First-principles data

formula	symmetry	case	experimental value	functional	remark	result
Mo$_{2}$S$_{3}$Se	-	atomically thin sheet	-	PBEsol	doubtful	IP 6.00 eV
alpha-germanium selenide	Pnma	atomically thin sheet, 2 monolayers	GeSe (orthorhombic layered, Pnma): ionisation energy = 5.48 eV (XPS)	rVV10	-	IP 4.80 eV
Fe (iron)	Fm$\bar{3}$m	(001) facet, film thickness 8.5 Å	Fe (bcc, Im-3m): mean surface energy = 2.1 J/m²	PET-OMat-S (machine-learned potential)	-	surface energy per unit area 2.59 J m⁻²
BAlN2	-	(11-20) film, about 9 Å thick (on the ordered crystal's own axes), with Sb for the outermost Al	-	PBEsol	-	nearest-neighbor distance averaged over all atoms 1.614 Å; distance between the outermost atomic planes 8.213 Å; distance from a substituted site to the nearest host atom in the film 2.047 Å
ZnSnPAs	R3m	-	-	PBE	without LO-TO splitting	maximum zone-center phonon frequency (no LO-TO splitting) 302 cm-1
CoNi$_{3}$Si$_{8}$	Pm$\bar{3}$m	Al substituting for Si, 6.25% Al doping	-	LDA	-	density of states within about 0.4 eV of the Fermi energy 0.176 states/eV per atom
Na$_{3}$AsS$_{4}$ (sodium thioarsenate)	I$\bar{4}$3m	-	-	PET-MAD-S 1.6 (machine-learned potential)	-	V/N 21.9 Å³ per atom
MoSiC$_{2}$	P$\bar{4}$m2	Sb substituting for Mo, 1 out of 8	-	PBEsol	-	density of states within about 0.4 eV of the Fermi energy 0.584 states/eV per atom
HfWO4	Pmn21	-	-	PBE	-	length of lattice vector a 3.035 Å; b 9.820 Å; c-axis lattice parameter 4.910 Å; ρ 9.675 g/cm3; nearest-neighbor distance averaged over all atoms 2.021 Å; minimum interatomic distance 1.961 Å
SnSeS	-	(110)-oriented film, ≈8-Å-thick layer, film plane {100} in the underlying cubic frame, outermost S exchanged for Te	-	HSE06@PBE	-	IP 5.76 eV
α-zirconium	-	-	a = 3.232, c = 5.147 Å (alpha, close-packed hexagonal), density = 6570 kg/m³, or 6.57 g/cm³ (300 K)	r2SCAN	-	length of lattice vector a 3.241 Å; c-axis lattice parameter 5.166 Å; ρ 6.445 g/cm3; nearest-neighbor distance averaged over all atoms 3.190 Å; minimum interatomic distance 3.190 Å
RuGe$_{2}$	-	(111)-oriented film, approx. thickness 14 Å, Ir instead of the outermost Ge	-	PBEsol	-	vacuum work function 5.64 eV
WVS3Se	P3m1	neutral S antisite on the W site (S_W), 24-site supercell	-	HSE06	-	M$_{tot}$ per cell 2.875 μB; maximum site-projected spin moment 1.013 μB
α-cristobalite silica(001)	P4$_{1}$2$_{1}$2	film thickness 7.0 Å	SiO2 (phase not stated): electron affinity = 0.9 eV	PBEsol	-	electron affinity 4.47 eV
NiCuAl$_{2}$(110)	P4/mmm	film thickness 6.2 Å	-	r2SCAN	-	vacuum work function 4.73 eV
Na$_{2}$Mg$_{2}$SbAs(110)	Pmma	film thickness 9.0 Å	-	r2SCAN	-	electron affinity 2.84 eV
BeCd$_{4}$Se$_{2}$Te$_{3}$(010)	Cm	film thickness 6.5 Å	-	LAK	doubtful: it includes the strain energy of another functional's geometry	surface energy per unit area 0.32 J m⁻²
Al	I4/mmm	Zn substituting for Al, 1 in 36	-	LDA	-	density of states within about 0.4 eV of the Fermi energy 0.398 states/eV per atom
W2MoSi6	C222	-	-	PBEsol	-	length of lattice vector a 4.576 Å; b 7.934 Å; c-axis lattice parameter 6.593 Å
ScAlO$_{3}$ (scandium aluminate)	C2/m	(001) facet, film thickness 17.3 Å	-	PBE	-	electron affinity 3.00 eV
MnFe2Co	Imm2	-	-	MEAM (force field)	-	bulk modulus 180 GPa
SiGe$_{3}$N$_{4}$O$_{2}$	P1	neutral Si antisite on the Ge site (site 1 of 3), 30 atoms/cell	-	PBEsol	-	average outward displacement of the defect's nearest neighbors -0.104 Å; maximum displacement of a host atom from its unrelaxed position 0.188 Å
LaNi2Ge2	I4/mmm	(100) surface, 6.2 Å film	-	PBEsol	-	nearest-neighbor distance averaged over all atoms 2.457 Å; z$_{max}$ − z$_{min}$ of the slab's atomic positions 4.300 Å; minimum interatomic distance 2.253 Å
In$_{4}$GaAlAs$_{6}$	P1	neutral Al interstitial, 24 atoms per supercell, pure elements as reference	-	PET-OMAD-S (machine-learned potential)	-	formation energy E$_{f}$ 1.45 eV